| Compound | Space group | lab value | Method | Volume per atom [Å³/atom] |
|---|---|---|---|---|
| GdAlO3 perovskite | Pnma | volume = 10.38 Å³/atom (295 K, diffraction) | r2SCAN meta-GGA | 10 |
| CsRbBa2F6 | P21/m | - | r2SCAN meta-GGA | 22 |
| ordered Na1.5Li0.5ScO2F | P3m1, no. 156 | - | BEEF-vdW | 12 |
| NpBi2 | P21/m, no. 11 | - | r2SCAN meta-GGA | 31 |
| 2H-stannic sulfide | - | - | rev-vdW-DF2 | 23 |
| NaNi3O6 | Cmcm, no. 63 | - | r2SCAN+U | 12 |
| barium zinc oxide | P3121, no. 152 | volume = 16.84 Å³/atom (diffraction) | r2SCAN meta-GGA | 17 |
| Cr3Si-type Mo3Sn | - | - | r2SCAN meta-GGA | 17 |
| GdCl3 | P63/m | volume = 24.09 Å³/atom (diffraction) | r2SCAN meta-GGA | 25 |
| LiHg2InTe4 | I-42m, no. 121 | - | r2SCAN+rVV10 | 34 |
| CsSc4Ru2Te | P4/nmm, no. 129 | - | DFT (PBE) | 30 |
| Yb2Th3 | P-3m1, no. 164 | - | r2SCAN meta-GGA | 33 |